How well do first-principles methods describe C8H10CoN4O6S2 (P-1)?

Volume: calculated: r2SCAN+rVV10 9.69 Å³/atom | lab: 10.07 Å³/atom (300 K, diffraction)